DFT results

Q: What does mTASK give for Sr2Sc2O5 (space group C2/m)?
A: The theoretical band gap is 5.55 eV.

Task: estimate the GGA-PBEsol result for Li2MgZnSb2 (space group P-4m2) (remark: doubtful).
Answer: electron effective mass 0.10 m_e

Q: What does GGA-PBEsol give for Ga₃AlC₂O₂ (space group Fmm2)?
A: The transverse speed of sound in a polycrystal is 4.094 km/s and the elastic Debye temperature is 593.6 K.

Q: What does HSE give for In₃NAs₂ (space group P3m1) (uniaxial strain ∥ [0001]: +3%, transverse dimensions constant)?
A: The density of states within about 0.2 eV of the Fermi level is 0.104 states/eV per atom.

Task: estimate the PET-OMat-S+D3(BJ) (machine-learned potential) result for Ga₄TeS₃H₄ (space group P1).
Answer: formation energy -0.39 eV/atom

Q: What does r²SCAN give for CsRb3Pt2H4 (space group Amm2)?
A: The formation energy is -0.37 eV/atom.

Q: What does HSE give for Ti₂HfN₂ (space group Immm)?
A: The density of states within about 0.2 eV of the Fermi level is 0.272 states/eV per atom, the shear modulus (Hill average) is 151.7 GPa, the Young's modulus (Hill average) is 369.2 GPa, the Poisson's ratio (Hill average) is 0.217, the longitudinal speed of sound in a polycrystal is 7.144 km/s and the transverse speed of sound in a polycrystal is 4.294 km/s.

Q: What does mBEEF give for Rh₅Mg (space group R32)?
A: The volume is 13.8 Å³/atom.

Task: estimate the MS1 result for La3CSn (space group Pm-3m).
Answer: volume 28.1 Å³/atom

Q: What does r²SCAN give for L12 Fe3Ga (space group Pm-3m) (-2% biaxial strain in the (001) plane)?
A: The volume is 11.9 Å³/atom.
Experimentally, unstrained Fe3Ga (Pm-3m) has a volume of 12.45 Å³/atom (diffraction).

Task: estimate the GGA-PBEsol result for Cu₂GdMg (space group Fm3̄m).
Answer: magnetic moment 1.83 μB/atom

Task: estimate the M06-SX result for BiSb₃P₄Te₄ (space group P1).
Answer: theoretical band gap 0.95 eV

Q: What does GGA-PBEsol give for PdAgSrSi₂ (space group I4̄m2)?
A: The volume is 18.7 Å³/atom.

Q: What does r²SCAN give for SnMg₂S₃O (space group Cm)?
A: The theoretical smallest direct gap is 0.764 eV.

Q: What does r²SCAN give for Al₃Cu₂PtZr₃ (space group P6̄2m)?
A: The volume is 16.9 Å³/atom.

Task: estimate the PET-OMat-S (machine-learned potential) result for chalcopyrite CuGaS2 (space group I-42d) (-1% uniaxial strain along [110]).
Answer: energy relative to the unstrained cell 0.503 meV/atom and uniaxial stress, positive in tension -0.900 GPa

Task: estimate the HSE result for chalcopyrite-type ZnGeP₂ ([100]–[001] shear strain: +1.12%).
Answer: theoretical band gap 1.88 eV
In the lab, unstrained ZnGeP2 (chalcopyrite, I-42d) shows a band gap of 2.2 eV (0 K, direct).

Q: What does rVV10 give for Tl₃TeBr (space group C2/m) (lattice parameters set to Tl₃TeCl values)?
A: The theoretical smallest direct gap is 0.548 eV.

Q: What does GGA-PBEsol give for Co₂Ba₂OSe₂F₂ (space group I4/mmm)?
A: The transverse speed of sound in a polycrystal is 2.342 km/s and the elastic Debye temperature is 298.6 K.

Task: estimate the r²SCAN result for Cu4SiGeSe6 (space group Cm).
Answer: density 5.418 g/cm³, mean distance to the nearest neighbour 2.347 Å, lattice constant a 6.792 Å, lattice constant b 11.64 Å, lattice constant c 6.792 Å and β of the conventional cell 108.8 °

Q: What does GGA-PBEsol give for Ta2TiSi2C5 (space group P3m1) (-3% biaxial strain in the (11-20) plane)?
A: The volume is 11.9 Å³/atom.

Q: What does r²SCAN give for Al₃AgTi₂ (space group R3̄m)?
A: The magnetic moment is 0.31 μB/atom.

Q: What does r²SCAN give for Zr2PdSi2 (space group Immm)?
A: The formation energy is -0.98 eV/atom.

Q: What does r²SCAN give for In₆Zr₃HfMg₂ (space group I4mm) (remark: doubtful: the cell and its end members may not have kept one structure)?
A: The energy of mixing from MgHf2In3 and MgZr2In3 in the P4/mmm structure is 0.312 meV/atom.

Task: estimate the HSEsol result for Co4Al2InGe (space group Pmmm) (remark: doubtful).
Answer: energy of mixing from Co4Al3Ge and Co4In3Ge in the Pmmm structure 43.82 meV/atom

Task: estimate the MACE-MPA-0 (machine-learned potential) result for In₂CuAsSe₂ (space group I4̄m2) (under biaxial strain of +3% in the (001) plane, other dimensions fixed).
Answer: lowest optical phonon at the zone centre (negative if imaginary) 50.68 cm⁻¹

Task: estimate the SevenNet-l3i5 (machine-learned potential) result for NbRbSe₃ (space group Cmc2₁) ((001) in-plane biaxial strain of -1%).
Answer: energy relative to the unstrained cell 0.481 meV/atom and mean in-plane stress, positive in tension -0.249 GPa

Task: estimate the HSE result for InIrO₄ (space group I4₁md) (remark: without LO-TO splitting).
Answer: highest zone-center phonon 781 cm-1

Task: estimate the r2SCAN+D3(BJ)-ATM result for Ti2GaN (space group R-3m).
Answer: formation energy -1.31 eV/atom

Task: estimate the HSE result for Mn2Co3Al (space group Cmmm) (+2.25% biaxial strain in the (100) plane).
Answer: theoretical band gap 0.00 eV

Q: What does r²SCAN give for AlZnRh₂ (space group P4/mmm)?
A: The resistivity from phonons at 300 K (in the basal plane) is 3.236 μΩ cm, the resistivity from phonons at 300 K (along c) is 3.763 μΩ cm, the electron-phonon coupling constant λ is 0.106 and the electrons' mean free path at 300 K is 36.04 nm.

Q: What does PET-OMAD-S (machine-learned potential) give for AlIn₄PAs₄ (space group Imm2)?
A: The shear modulus (Hill average) is 27.49 GPa, the Young's modulus (Hill average) is 71.20 GPa, the Poisson's ratio (Hill average) is 0.295, the Vickers hardness (empirical estimate) is 4.152 GPa, the longitudinal speed of sound in a polycrystal is 4.298 km/s and the transverse speed of sound in a polycrystal is 2.318 km/s.